First-principles data

DFT (PBEsol) run on ScAlPAs (space group Cm) finished: average volume per atom = 19.9 Å^3/atom
MACE-MPA-0 (machine-learned potential) run on W₃N (space group P6₃22) finished: average volume per atom = 13.6 Å^3/atom
MACE-MPA-0+D3(BJ) (machine-learned potential) run on C4F6 (space group R-3m), at 3 GPa finished: average volume per atom = 11.9 Å^3/atom
DFT (PBEsol) run on Zn₃Pt₂Ga₄ (space group C2/m) finished: average volume per atom = 15.7 Å^3/atom
optB86b-vdW run on Pd2MnGa (space group Fm-3m) finished: average volume per atom = 14.4 Å^3/atom
r2SCAN meta-GGA run on orthorhombic CsPbBr3 (space group Pnma), -0.5% biaxial strain in the (010) plane finished: average volume per atom = 38.2 Å^3/atom; vs measured: unstrained CsPbBr3 (Pnma): volume 39.83 Å³/atom (diffraction)
DFT-LDA run on Ge₃TeSSe₄ (space group P3m1) finished: average volume per atom = 21.5 Å^3/atom
CHGNet 0.3.0 (machine-learned potential) run on Mn₂MoN (space group R3m), -1% (112̄0) biaxial strain finished: average volume per atom = 11.1 Å^3/atom
DFT (PBEsol) run on Ba₃BiO (space group Pm3̄m), -1% (111) biaxial strain finished: average volume per atom = 30.5 Å^3/atom
DFT (PBEsol) run on trigonal BaSi₂, under uniaxial strain of -1.6% in the [112̄0] direction finished: average volume per atom = 24.5 Å^3/atom; vs measured: unstrained BaSi2 (P-3m1): volume 25.20 Å³/atom (diffraction)
DFT (PBEsol) run on Cs₂RbCrF₆ (space group Fm3̄m) finished: average volume per atom = 19.0 Å^3/atom
PET-OMat-S+D3(BJ) (machine-learned potential) run on PbCd₂ZnSe₄ (space group P1), ordered, space group P1, 54% unlike pairs finished: average volume per atom = 27.1 Å^3/atom